DFT results

[AM05] Cs2SN2 (space group R-3m): elastic-constant Debye temperature T_D = 172.7 K
[r²SCAN] ScTiP2 (space group R-3m), at 5 GPa: a-axis lattice constant = 3.574 Å, c = 17.70 Å, density ρ = 3.937 g/cm^3, average distance from each atom to its closest neighbor = 2.513 Å, shortest Sc nearest-neighbour distance = 2.586 Å, largest Sc–ligand distance in the first coordination shell = 2.586 Å
[rVV10] Sn2ZrSe6 (space group R-3): DOS near E_F (about ±0.2 eV) = 0.344 states/eV per atom, Voigt–Reuss–Hill shear modulus = 12.76 GPa, VRH Young's modulus = 33.99 GPa, elastic stiffness constant C11 = 77.76 GPa, elastic stiffness constant C12 = 29.51 GPa, elastic stiffness constant C13 = 22.35 GPa
[GGA-PBEsol] CsBrF2 (space group R-3m), +1.5% biaxial strain in the (0001) plane: static relative permittivity = 8.5
[r²SCAN] SrRuTeO6 (space group P312), at 5 GPa: atomic volume = 13.5 Å³ per atom
[rVV10] CuSiSO2 (space group Pmc2_1): net magnetic moment μ = 0.08 Bohr magnetons per atom
[r²SCAN+rVV10] tetragonal scheelite BiVO4 (space group I4_1/a), -3% biaxial strain in the (110) plane: E_strain = 15.99 meV per atom, average in-plane normal stress (+ tensile, − compressive) = -6.728 GPa
[HSE] Al2NP (space group P-4m2): calculated smallest direct gap = 2.593 eV, directionally averaged hole effective mass (harmonic mean) = 0.471 m₀, Voigt–Reuss–Hill shear modulus = 69.79 GPa, VRH Young's modulus = 178.3 GPa, elastic stiffness constant C11 = 249.4 GPa, elastic stiffness constant C12 = 74.23 GPa
[DD-RSH-CAM] Zn2Ga3AlO8 (space group R-3m), +3% biaxial strain in the (0001) plane: calculated smallest direct gap = 5.925 eV
[PBEsol+DMFT] BaCrNiAs2 (space group I-4m2), at 12 GPa: largest paramagnetic-state d-shell local moment at long times = 1.593 μ_B, largest instantaneous d-shell magnetic moment = 2.544 μ_B, QP mass enhancement = 2.779
[r²SCAN] GaAl3SbAs3 (space group R3m), -1.2% uniaxial strain along [1-100]: a-axis lattice constant = 4.064 Å, c = 40.25 Å, density ρ = 4.270 g/cm^3, average distance from each atom to its closest neighbor = 2.475 Å, shortest As nearest-neighbour distance = 2.450 Å, largest As–ligand distance in the first coordination shell = 2.488 Å
[HSE] CaCdGe (space group P4/nmm), on the lattice of CaMgGe: calculated bandgap = 0.00 eV
[mBEEF] ordered Ba0.5Ca0.5AuAg (space group P-3m1): formation energy from the elements = -0.64 eV atom⁻¹
[HSE] YScIn2N4 (space group I4/mmm): calculated smallest direct gap = 1.237 eV
[rVV10] AlSbSe3 (space group C2/m): atomic volume = 28.7 Å³ per atom
[BEEF-vdW] SrLi2O2 (space group I4_1/amd): atomic volume = 14.2 Å³ per atom
[HSE] Sc2TiGeC (space group P4/mmm): compression modulus = 129 GPa
[LDA] ordered PbCdS1.5Se0.5 (space group R-3m): formation energy from the elements = -0.57 eV atom⁻¹
[GGA-PBEsol] L12 TaCo3 (space group Pm-3m) (remark: without LO-TO splitting): ω_max(Γ) = 267 cm^-1
[PET-OMat-S (machine-learned potential)] MgTlSbCl6 (space group P312): compression modulus = 16 GPa
[CHGNet 0.3.0 (machine-learned potential)] Y2ZnIn (space group Fm-3m), +1.5% biaxial strain in the (110) plane: lowest zone-centre optic mode frequency (negative when imaginary) = 42.26 cm^-1
[r²SCAN+rVV10] Sr2MnSnO6 (space group I4/m), +2.4% biaxial strain in the (001) plane: atomic volume = 12.4 Å³ per atom
[LDA] BN (space group F-43m), +0.5% biaxial strain in the (111) plane: E_strain = 0.980 meV per atom, average in-plane normal stress (+ tensile, − compressive) = 5.409 GPa
[optB86b-vdW] Zr4CN (space group Cmmm), +2% biaxial strain in the (010) plane: atomic volume = 16.9 Å³ per atom
[LDA] cubic Zr2C (remark: doubtful: it includes the strain energy of another functional's geometry): formation energy from the elements = -0.68 eV atom⁻¹
[MACE-MPA-0 (machine-learned potential)] PtAgCu6 (space group P4/mmm): lowest zone-centre optic mode frequency (negative when imaginary) = 90.81 cm^-1
[HSE] Rb2InBiBr6 (space group R3): density ρ = 3.906 g/cm^3, average distance from each atom to its closest neighbor = 3.031 Å, a-axis lattice constant = 8.279 Å, c = 20.93 Å, average distance from Br to the nearest atom = 2.875 Å
[rVV10] ordered W0.75Mo0.25O2 (space group Pmm2): effective mass of electrons = 0.67 m₀
[PET-MAD-S 1.6 (machine-learned potential)] LiGaSe2 (space group I-42d): atomic volume = 23.4 Å³ per atom; vs experimental value: LiGaSe2 (Pna21): volume 22.98 Å³/atom (diffraction)
[LDA] GaNbO4 (space group I-4), +2% uniaxial strain along [110]: atomic volume = 24.9 Å³ per atom; vs experimental value: unstrained GaNbO4 (C2): volume 12.59 Å³/atom (diffraction)
[r²SCAN] CdBe4S4Se (space group I-4m2): directionally averaged hole effective mass (harmonic mean) = 0.530 m₀
[GGA-PBEsol] Ti2CuPd5 (space group I4/mmm), -3.6% biaxial strain in the (001) plane, other dimensions held: calculated bandgap = 0.00 eV